{"formula": "trigonal GaAl5P5Sb", "sg": "P3m1, trigonal", "xc": "hybrid DFT (HSE06)", "calculated energy band gap [eV]": 0.53}
{"formula": "orthorhombic Si4C3Ge", "sg": "Pmm2, orthorhombic", "case": "P = 3 GPa", "xc": "DFT (LDA)", "calculated energy band gap [eV]": 0.00}
{"formula": "trigonal Pt9Al2In", "sg": "P-3m1, trigonal", "xc": "DFT (r2SCAN)", "calculated energy band gap [eV]": 0.00}
{"formula": "cubic MgO2", "case": "ε_[001] = -3%, uniaxial", "xc": "WC", "calculated energy band gap [eV]": 3.65, "experimental value": "MgO2 (Pa-3): optical gap 4.41 eV (nanostructure, UV-Vis absorption)"}
{"formula": "BeMg3Se2Te2", "sg": "Pmm2", "xc": "hybrid DFT (HSE06)", "calculated energy band gap [eV]": 2.87}
{"formula": "hexagonal ScHf3Nb2", "sg": "P-62m, hexagonal", "case": "lattice fixed to that of ScHf3Zr2", "xc": "hybrid DFT (HSE06)", "calculated energy band gap [eV]": 0.00}
{"formula": "monoclinic LaAlSe2", "sg": "Pm, monoclinic", "xc": "DFT (r2SCAN)", "calculated energy band gap [eV]": 0.48}
{"formula": "HfSn2SiO8", "sg": "Cmm2", "xc": "rSCAN", "calculated energy band gap [eV]": 2.70}